First-principles data

ScNiGe (P-62m)
functional: SevenNet-0 (machine-learned potential)
cell volume per atom: 15.6 A^3/atom

hexagonal WSi2 (P6222)
functional: DFT-PBEsol
cell volume per atom: 13.3 A^3/atom
observed: WSi2 (I4/mmm): volume 13.48 Å³/atom (diffraction)

LaZrCo2 (P4/mmm)
functional: HSE12s
cell volume per atom: 18.6 A^3/atom

tetragonal TaRb2CsTe4 (#121)
functional: optB88-vdW
formation enthalpy: -0.86 eV/atom

HfTi2Zn3 (P4/mmm)
functional: vdW-DF3-opt2
formation enthalpy: -0.22 eV/atom

rhombohedral Al3B2NAs4 (#160)
functional: r2SCAN+SOC
mean density of states in a window of roughly ±0.2 eV centred on E_F: 0.033 states/eV per atom

tetragonal CrCu2S4 (#111), (001) in-plane biaxial strain of +2%, no out-of-plane cell relaxation
functional: DFT-HSE06
computed lowest direct band-gap energy E_dir: 1.361 eV

CrCo2In (Fm-3m), on the lattice of TiCo2In
functional: DFT (LDA)
mean density of states in a window of roughly ±0.2 eV centred on E_F: 1.385 states/eV per atom
Fermi velocity averaged over the Fermi surface: 1.163 10⁵ m/s
spin polarization near E_F: 81.08 %
largest local spin magnetic moment μ_spin: 1.712 μ_B

rhombohedral RhLuF6 (#148)
functional: DFT-r2SCAN
lowest ω_opt(Γ) (< 0 if imaginary): 122.8 cm-1

triclinic CaBr2Cl2 (#2)
functional: r2SCAN+D4
orientationally averaged effective hole mass (harmonic average): 1.743 m₀

rhombohedral GaNi2La (#166)
functional: TPSS
remark: doubtful: it includes the strain energy of another functional's geometry
formation enthalpy: -0.49 eV/atom

trigonal CaSrNI (#164), biaxially strained by -0.5% in the (0001) plane
functional: vdW-DF-cx
strain energy: 0.507 meV per atom
average in-plane stress (tensile positive): -0.613 GPa

In2Al2PAs3 (P-4m2)
functional: r2SCAN+D4
cell volume per atom: 24.6 A^3/atom

tetragonal ordered CdS0.6Te0.4 (#119), -2.25% axial strain in the [001] direction
functional: WC
computed lowest direct band-gap energy E_dir: 0.413 eV

monoclinic ordered Sr2.5Ca0.5Ag2Hg (#12)
functional: DFT (LDA)
formation enthalpy: -0.38 eV/atom

tetragonal AlHfC2 (#123), -1.2% axial strain in the [001] direction
functional: DFT-r2SCAN
unit cell dimension a: 3.209 Å
lattice constant c: 4.403 Å
crystal density: 8.403 g/cm³
⟨d_NN⟩: 2.202 Å
shortest C nearest-neighbour distance: 2.202 Å
maximum first-shell bond length around carbon: 2.269 Å